Calculated properties

MS1 predicts that Zr5Te6 (space group P-3m1, #164) (remark: doubtful: it includes the strain energy of another functional's geometry) has a formation energy per atom of -0.96 eV per atom.

PBE0 gives Pt3Pd3S11Cl (space group P1) (far pair) a computed largest energy gap near the Fermi level of 0.944 eV and a computed gap between the highest occupied and lowest unoccupied levels of 0.421 eV.

OFR2 gives an In2ZnPdPt2Hf3(010) slab (space group Amm2, #38) (19.3 Å film) a mean density of states in a window of roughly ±0.2 eV centred on EF of 0.543 states/eV per atom.

HSE06 gives Ag4Cu (space group C2/m) a mean density of states in a window of roughly ±0.2 eV centred on EF of 0.226 states/eV per atom.

PBEsol predicts that a BiInCuCo(010) slab (space group Pmc21, #26) (11.0 Å film) has a mean nearest-neighbour (NN) spacing of 2.571 Å, a film thickness t from the outermost nuclear positions of 9.641 Å and a smallest interatomic separation of 2.469 Å.

vdW-DF-C09 gives GaMg6O8 (space group Fm-3m, #225) a mean density of states in a window of roughly ±0.4 eV centred on EF of 0.540 states/eV per atom.

r²SCAN predicts that MgLiH3 (space group R-3, #148) (remark: doubtful) has a harmonic mean of the directional hole effective masses of 1.200 m₀.

PBEsol+DMFT gives VTi2HfSe8 (space group P2/m, #10) a computed band gap of 0.00 eV.

rev-vdW-DF2 predicts that a nanosheet of TaScS4 (space group P2/m, #10) (1 layer) has a CBM depth below vacuum of 6.10 eV.

r²SCAN+D3(BJ) gives Bi3SbS2Se4 (space group Pm, #6) a harmonic mean of the directional hole effective masses of 0.569 m₀, a Hill shear modulus of 19.77 GPa, a Hill Young's modulus EH of 49.25 GPa, a formation energy referenced to the R3m phases of Sb2SSe2 and Bi2SSe2 of 2.039 meV atom⁻¹ and a ν_VRH of 0.246.

r²SCAN+D3(BJ) gives Cl substituting for Se (site 3 of 4) in TaMo3Se8 (space group Pmm2) (1 in 16) an a-axis length of 3.337 Å, a cell length b of 12.72 Å, a cell parameter along the c axis of 5.782 Å, an average distance from the dopant site to its 3 nearest neighbors of 2.489 Å and a relative change in mean atomic volume of -1.726 %.

r²SCAN+rVV10+SOC gives the (001) surface of BaPtGa (space group P213) (6.8 Å film) an E_vac − EF of 2.86 eV.

LDA predicts that a P_As center in PtLaAs (space group P63/mmc, #194) (1 in 12) has a mean density of states in a window of roughly ±0.4 eV centred on EF of 0.370 states/eV per atom.

SevenNet-0 (machine-learned potential) gives AgRu5Sc6 (space group Immm, #71) a Hill shear modulus of 32.72 GPa, a Hill Young's modulus EH of 91.10 GPa, a ν_VRH of 0.392, a longitudinal sound velocity vl (polycrystalline) of 5.085 km/s, a polycrystalline transverse sound velocity of 2.143 km/s and a θD^el of 279.8 K.

optB88-vdW predicts that a nanosheet of PtSe2Br2 (space group C2/m, #12) (1 layer) has a CBM depth below vacuum of 5.35 eV.

r²SCAN+SOC predicts that a Va_Sc^× center in Sc2SbBi (space group R-3m, #166) (28-atom cell, from the pure elements) has a formation energy of 3.35 eV.

r²SCAN gives GaMn (space group R-3m, #166) an a-axis length of 12.68 Å and a cell parameter along the c axis of 7.971 Å. In the lab, it shows a = 12.605, c = 8.042 Å (single crystal, single-crystal X-ray diffraction).

PBEsol gives Sc3O (space group R-3c, #167) (remark: without LO-TO splitting) a highest-frequency Γ mode without LO–TO splitting of 370 cm⁻¹.

r²SCAN gives a Cs_i^× center in MnCaCsCl6 (space group C2, #5) (27-atom cell, from the pure elements) a formation energy of -3.42 eV.

GAM predicts that a Pb_Sb center (11-fold site) in Ru3Ti2Sb2 (space group R3m, #160) (1 in 14) (remark: doubtful: it includes the strain energy of another functional's geometry) has a substitution energy E_sub of 1.93 eV.

HSE06 predicts that W8Nb2Ta (space group C2/m, #12) (remark: doubtful: it includes the strain energy of another functional's geometry) has a formation energy per atom of -0.07 eV per atom.

HSE06 predicts that a CrBaO4(001) slab (space group Cmcm, #63) (11.9 Å film) has a VBM depth below vacuum of 7.90 eV.

PET-OMat-S (machine-learned potential) gives the (110) surface of TiAu3Zn2 (space group P4/mmm) (8.6 Å film) a surface energy per unit area of 0.99 J/m^2.

HSE06 gives an InZr5(010) slab (space group Cmmm, #65) (6.8 Å film) a computed band gap of 0.00 eV.